Crystal	Symmetry	Case	Method	Remark	Result	measured
HfAg4Zn	No. 216	-	DFT-PBEsol	-	volume 17.6 Å³ per atom	-
monoclinic Sc2O3	-	under 3 GPa pressure	DFT-HSE06	-	calculated band gap 5.29 eV	Sc2O3 (Ia-3) at ambient pressure: band gap 6.0 eV (approximate)
CsO2Cl	Cmcm	-	DFT-PBEsol	-	hole mass (harmonic mean over directions) 1.981 m_e	-
ordered Zn0.75Cd0.25Se	No. 8	-	PBEsol+D3(BJ)	-	calculated band gap 0.84 eV	Zn0.75Cd0.25Se (alloy, F-43m): band gap 2.46 eV (film, 15 K, photoluminescence)
cubic KMnCl3	-	under 2 GPa pressure	DFT-HSE06	-	lattice constant a 4.954 Å; density 2.738 g/cm³; mean distance to the nearest neighbour 2.682 Å; shortest distance from Cl to its first shell of neighbours 2.477 Å; longest distance from Cl to its first shell of neighbours 2.477 Å; change in volume -5.067 %	KMnCl3 (tetragonal perovskite) at ambient pressure: density 2.67 g/cm³ (flotation in toluene)
CoNi3Sn2	No. 164	-3.6% (0001) biaxial strain, out-of-plane dimension fixed	PET-OMat-S (machine-learned potential)	-	energy relative to the unstrained cell 49.17 meV/atom; mean in-plane stress, positive in tension -17.06 GPa	-
Ag2CuIn	No. 156	under 12 GPa pressure	WC	doubtful	density of states within about 0.2 eV of the Fermi level 0.245 states/eV per atom; mean Fermi velocity 11.24 10⁵ m/s	-
Ni7GeSi6	No. 123	-	MACE-MPA-0 (machine-learned potential)	-	volume 11.6 Å³ per atom	-
Zr4AlSiC2	P-6m2	on the lattice of Zr4GaSiC2	DFT-r2SCAN	-	density of states within about 0.2 eV of the Fermi level 0.368 states/eV per atom	-
In3GaTeSe3	Cm	-	PET-OMAD-S+D3(BJ) (machine-learned potential)	-	energy relative to the Pm order with 39% unlike pairs -0.079 meV/atom	-
Mn4NiC2As	No. 187	+1.6% (11-20) biaxial strain, out-of-plane dimension fixed	DFT-r2SCAN	-	magnetic moment 1.46 μB per atom	-
CdFeC2O6	R-3	spins alternating (10-11) planes	DFT-PBEsol	-	magnetic moment 0.00 μB per atom	-
Bi3SbSeTe5	R3m	-	B1WC	-	calculated smallest direct gap 0.910 eV	-
C8H5ClN2O6	P-1	-	HISS+SOC	-	calculated smallest direct gap 4.217 eV	-
CTe2	No. 136	-	vdW-DF3-opt2	-	hole mass (harmonic mean over directions) 0.480 m_e	-
NiAu8In5	No. 38	-	DFT-PBEsol	-	density of states within about 0.4 eV of the Fermi level 0.336 states/eV per atom	-
Ti5Pt4NiGe5	No. 160	-	PET-OMat-S (machine-learned potential)	-	volume 17.4 Å³ per atom	-
NaAuO2	No. 63	uniaxial [010] strain of +2%	DFT-PBEsol	doubtful	hole mass (harmonic mean over directions) 2.080 m_e	-
FeCo2Ga	No. 123	-	DFT-HSE06	doubtful: it includes the strain energy of another functional's geometry	formation energy -0.28 eV per atom	FeCo2Ga (Fm-3m): formation enthalpy -103 kJ/mol, or -0.267 eV per atom (give or take 0.027, at 298 K, by direct synthesis calorimetry)
ZnSiO3	No. 155	-	rigid-ion Morse (force field)	-	volume 9.0 Å³ per atom	ZnSiO3 (C2/c): volume 11.05 Å³/atom (diffraction)
MgC2	P42/mnm	-	vdW-DF-C09	-	calculated smallest direct gap 2.936 eV	-
Pd6SbTe2	I4mm	at 7.5 GPa	DFT-r2SCAN	-	volume 18.0 Å³ per atom	-
LaYbH2O4	Pm	-2.4% biaxial strain in the (100) plane, other dimensions held	r²SCAN+rVV10	4f levels left out	energy relative to the unstrained cell 12.12 meV/atom; mean in-plane stress, positive in tension -6.842 GPa	-
LiSb3O8	No. 14	-	DFT-PBEsol	without LO-TO splitting	highest zone-center phonon 781 cm⁻¹	-
ordered TiBr2.5I0.5	No. 38	-	rVV10	-	volume 29.5 Å³ per atom	-
W2CoIrSi2	No. 166	-	HSE03	-	density of states within about 0.2 eV of the Fermi level 0.499 states/eV per atom	-
TaMnAl2	No. 123	at the lattice parameters of VMnAl2	DFT-r2SCAN	doubtful	bulk modulus 184 GPa	-
LiZn2GaS4	No. 121	-	DFT-PBEsol	-	formation energy -0.93 eV per atom	-
MgGa2S2Se2	No. 1	-	DFT-r2SCAN	-	volume 23.9 Å³ per atom	-
Cd3Mg2S3Te2	I-4m2	-	PET-OMAD-S (machine-learned potential)	without LO-TO splitting	highest zone-center phonon 319 cm⁻¹	-
In4Al3As4P3	R3m	at 3 GPa	SCAN	-	calculated smallest direct gap 0.977 eV	-
Y4CoCuPd	No. 10	-	DFT-r2SCAN	-	density of states within about 0.4 eV of the Fermi level 0.715 states/eV per atom; shear modulus (Hill average) 27.46 GPa; Young's modulus (Hill average) 72.74 GPa; Poisson's ratio (Hill average) 0.325; longitudinal speed of sound in a polycrystal 4.152 km/s; transverse speed of sound in a polycrystal 2.116 km/s	-